LDA run on VTaS5 (space group Pm, No. 6) finished: unit cell dimension a = 4.545 Å, b = 4.112 Å, c-axis length = 7.286 Å, density ρ = 4.785 g/cm3, ⟨d_NN⟩ = 2.271 Å, interaxial angle β in the conventional cell = 91.86 degrees
PBEsol run on CaCu5-type Ni5La finished: unit cell dimension a = 4.916 Å, c-axis length = 3.921 Å, density ρ = 8.748 g/cm3, ⟨d_NN⟩ = 2.490 Å, shortest Ni–X distance (X in the first shell) = 2.420 Å, distance from Ni to its farthest first-shell neighbor = 2.458 Å; vs experimental value: a = 5.008, c = 3.983 Å (diffraction), density = 8.27 g/cm³ (CaCu5 type, calculated from unit cell)
PBEsol run on Ba2CuO2Cl (space group R-3m), -2% biaxial strain in the (0001) plane finished: unit cell dimension a = 4.148 Å, c-axis length = 28.70 Å, density ρ = 4.726 g/cm3, ⟨d_NN⟩ = 2.279 Å, shortest Cl–X distance (X in the first shell) = 3.278 Å, distance from Cl to its farthest first-shell neighbor = 3.278 Å; vs experimental value: unstrained Ba2CuO2Cl (R-3m): a = 4.264, c = 28.57 Å (diffraction)
PBEsol run on HgMg3STe3 (space group Pmm2, No. 25), +0.5% uniaxial strain along [100] finished: unit cell dimension a = 4.474 Å, b = 8.959 Å, c-axis length = 6.162 Å, density ρ = 4.628 g/cm3, ⟨d_NN⟩ = 2.629 Å, shortest S–X distance (X in the first shell) = 2.445 Å
PBEsol run on Ta2LiNaS6 (space group R32, No. 155), at 20 GPa finished: unit cell dimension a = 6.263 Å, c-axis length = 14.59 Å, density ρ = 5.871 g/cm3, ⟨d_NN⟩ = 2.282 Å, shortest Ta–X distance (X in the first shell) = 2.304 Å, distance from Ta to its farthest first-shell neighbor = 2.344 Å
PBEsol run on In3P2Sb (space group I-4m2) finished: unit cell dimension a = 4.311 Å, c-axis length = 18.25 Å, density ρ = 5.172 g/cm3, ⟨d_NN⟩ = 2.609 Å, shortest P–X distance (X in the first shell) = 2.576 Å, distance from P to its farthest first-shell neighbor = 2.579 Å
PBEsol run on TiO2-B, +1.5% biaxial strain in the (100) plane finished: unit cell dimension a = 12.04 Å, b = 3.790 Å, c-axis length = 6.635 Å, density ρ = 3.678 g/cm3, ⟨d_NN⟩ = 1.861 Å, shortest Ti–X distance (X in the first shell) = 1.774 Å; vs experimental value: TiO2 (C2/m): a = 12.179, b = 3.741, c = 6.525 Å (powder, diffraction, on the paper's own axes); unstrained TiO2 (TiO2(B), monoclinic, C2/m): density = 3.73 g/cm³
PBE run on TbCr9Cd2 (space group P4/mbm) finished: unit cell dimension a = 8.362 Å, c-axis length = 5.149 Å
PBEsol run on Au2Li (space group Cmmm, No. 65) (remark: doubtful) finished: unit cell dimension a = 4.781 Å
PBE+U run on Sn5Ni2Gd4 (space group C2/m, No. 12) finished: unit cell dimension a = 14.13 Å, b = 4.469 Å, c-axis length = 10.81 Å, interaxial angle β in the conventional cell = 129.0 degrees
PBE run on Au2VDy2 (space group P4/mbm, No. 127) finished: unit cell dimension a = 7.682 Å, c-axis length = 3.906 Å
PBEsol run on tetragonal WSi2 (space group I4/mmm, No. 139), -1.2% uniaxial strain along [110] finished: unit cell dimension a = 3.187 Å, c-axis length = 7.836 Å, density ρ = 10.02 g/cm3, ⟨d_NN⟩ = 2.588 Å, shortest Si–X distance (X in the first shell) = 2.588 Å, distance from Si to its farthest first-shell neighbor = 2.625 Å; vs experimental value: unstrained WSi2 (C11b, I4/mmm): density = 9870 kg/m³, or 9.87 g/cm³; unstrained WSi2 (tetragonal, I4/mmm): a = 3.21, c = 7.88 Å
PBE run on ZnMgO2 (space group Pmc2_1, No. 26) finished: unit cell dimension a = 3.303 Å, b = 5.673 Å, c-axis length = 5.230 Å, density ρ = 4.123 g/cm3, ⟨d_NN⟩ = 1.988 Å, minimum pair distance r_min around Zn sites = 1.996 Å
PBE run on Ni2SmB2 (space group C2/c, No. 15) finished: unit cell dimension a = 8.477 Å, b = 5.417 Å, c-axis length = 6.837 Å, interaxial angle β in the conventional cell = 127.0 degrees
PBEsol run on Ga5P4As (space group R3m, No. 160) finished: unit cell dimension a = 3.876 Å, c-axis length = 47.47 Å, density ρ = 4.414 g/cm3, ⟨d_NN⟩ = 2.361 Å
PBE+D3(BJ) run on NbLaS4 (space group Cm, No. 8) finished: unit cell dimension a = 11.51 Å, b = 3.603 Å, c-axis length = 6.704 Å, density ρ = 4.424 g/cm3, ⟨d_NN⟩ = 2.502 Å, interaxial angle β in the conventional cell = 103.4 degrees
r2SCAN run on Nb2TiHfSi4 (space group Pm, No. 6) finished: unit cell dimension a = 5.077 Å, b = 3.717 Å, c-axis length = 6.590 Å, density ρ = 7.003 g/cm3, ⟨d_NN⟩ = 2.508 Å, interaxial angle β in the conventional cell = 90.48 degrees
PBE+U run on Tl3EuSi7 (space group R-3c, No. 167) finished: unit cell dimension a = 10.48 Å, c-axis length = 18.87 Å
r2SCAN run on Cd3ZnSe4 (space group Pm) finished: unit cell dimension a = 6.964 Å, b = 4.239 Å, c-axis length = 7.390 Å, density ρ = 5.469 g/cm3, ⟨d_NN⟩ = 2.557 Å, interaxial angle β in the conventional cell = 90.07 degrees
PBE run on Nb (space group Im-3m) finished: unit cell dimension a = 3.306 Å, density ρ = 8.538 g/cm3, ⟨d_NN⟩ = 2.863 Å; vs experimental value: a = 3.3 Å (293 K, X-ray diffraction), density = 8.57 g/cm³ (cubic, 298 K)
PBE+U run on Gd2OTe2 (space group P2_1/c, No. 14) finished: unit cell dimension a = 9.234 Å, b = 7.563 Å, c-axis length = 7.616 Å, interaxial angle β in the conventional cell = 101.7 degrees
PBE run on Sn2PbZn3P6 (space group P-4m2, No. 115) finished: unit cell dimension a = 4.076 Å, c-axis length = 17.09 Å, density ρ = 4.834 g/cm3, ⟨d_NN⟩ = 2.444 Å, shortest Pb–X distance (X in the first shell) = 2.626 Å, distance from Pb to its farthest first-shell neighbor = 2.626 Å
PBE run on RbCs3Cl4 (space group Cmmm, No. 65), Cmmm order with 33% unlike pairs finished: unit cell dimension a = 8.319 Å, b = 16.63 Å, c-axis length = 4.156 Å, density ρ = 3.616 g/cm3, ⟨d_NN⟩ = 3.565 Å
r2SCAN run on Cd4SSeTe2 (space group P-42m, No. 111) finished: unit cell dimension a = 6.297 Å, c-axis length = 6.256 Å, density ρ = 5.461 g/cm3, ⟨d_NN⟩ = 2.658 Å